{"formula": "tetragonal Li2RaGeSe4", "sg": "I-42m", "case": "(001)-plane biaxial strain: -1.6%", "xc": "r²SCAN", "E_strained − E_unstrained [meV atom⁻¹]": 2.831, "half-trace of the in-plane stress tensor (compression negative) [GPa]": -1.057}
{"formula": "monoclinic Cd3ZnS3Te", "sg": "Pm", "xc": "LDA", "lowest zone-centre optic mode frequency (negative when imaginary) [cm-1]": 38.86}
{"formula": "cubic potassium lithium sulfate (KLiSO4)", "sg": "F-43m", "xc": "HSE06", "calculated bandgap energy [eV]": 6.57}
{"formula": "orthorhombic InAl3PAs3", "sg": "Pmm2", "case": "-3% uniaxial deformation along [010], cell otherwise fixed", "xc": "optB88-vdW", "E_strained − E_unstrained [meV atom⁻¹]": 8.862, "uniaxial tensile stress (negative in compression) [GPa]": -4.023}
{"formula": "orthorhombic Ga3BP3Sb", "sg": "Amm2", "case": "same cell size and shape as Al3BP3Sb", "xc": "HSE06", "calculated minimum direct band gap [eV]": 1.522}
{"formula": "Ti4Pt", "sg": "R-3m", "xc": "rev-vdW-DF2", "electronic density of states near the Fermi level (within about 0.2 eV) [states/eV per atom]": 1.383}
{"formula": "hexagonal Cd2MnS3", "sg": "P6_3mc", "xc": "PET-OMat-S (machine-learned potential)", "remark": "not the ground state", "second-order elastic constant C44 [GPa]": 13.89, "VRH Poisson's ratio": 0.366, "longitudinal sound speed in the polycrystalline material [km/s]": 4.252, "transverse elastic wave velocity in the polycrystal [km/s]": 1.953, "θD from the mean sound velocity [K]": 224.7}
{"formula": "tetragonal NbTi2InB", "sg": "P4/mmm", "xc": "HSE06", "electronic density of states near the Fermi level (within about 0.2 eV) [states/eV per atom]": 0.528, "Hill shear modulus [GPa]": 91.26, "VRH-averaged elastic modulus E [GPa]": 228.5, "second-order elastic constant C11 [GPa]": 309.3, "second-order elastic constant C12 [GPa]": 61.06, "second-order elastic constant C13 [GPa]": 77.12}
{"formula": "cubic Ca6Si2O", "sg": "Fm-3m", "xc": "SG4", "longitudinal sound speed in the polycrystalline material [km/s]": 6.458, "transverse elastic wave velocity in the polycrystal [km/s]": 4.104, "θD from the mean sound velocity [K]": 467.7}
{"formula": "CdAlInSeTe3", "sg": "P1", "xc": "MS0", "mh* (harmonic average over directions) [m₀]": 0.336, "mixing enthalpy with respect to P1 CdAl2SeTe3 and P1 CdIn2SeTe3 [meV atom⁻¹]": -0.525}
{"formula": "tetragonal NiCuN", "sg": "P4/nmm", "case": "at 12 GPa", "xc": "r2SCAN-L", "cell volume per atom [Å^3/atom]": 9.2}
{"formula": "hexagonal gallium arsenide (GaAs)", "sg": "P6_3/mmc", "xc": "LDA", "remark": "doubtful: it includes the strain energy of another functional's geometry", "relative energy vs. the sphalerite-type polymorph [meV atom⁻¹]": 315.9}
{"formula": "trigonal Hf2Pt2Se7Te", "sg": "P3m1", "xc": "r²SCAN", "calculated bandgap energy [eV]": 0.19}
{"formula": "FeSi-type RuGe", "case": "+2% uniaxial deformation along [111], cell otherwise fixed", "xc": "GW (G0W0 from HSE06)", "remark": "doubtful", "calculated bandgap energy [eV]": 0.50, "lab value": "unstrained RuGe (B20 cubic, P213): band gap = 0.15 eV (ceramic, electrical resistivity)"}
{"formula": "monoclinic Sr2BaCaMg2P2As2", "sg": "Cm", "xc": "r²SCAN", "formation enthalpy [eV atom⁻¹]": -1.24}
{"formula": "cubic CuHg3Al8", "sg": "Pm-3m", "xc": "PET-OMat-S (machine-learned potential)", "bulk elastic modulus [GPa]": 70}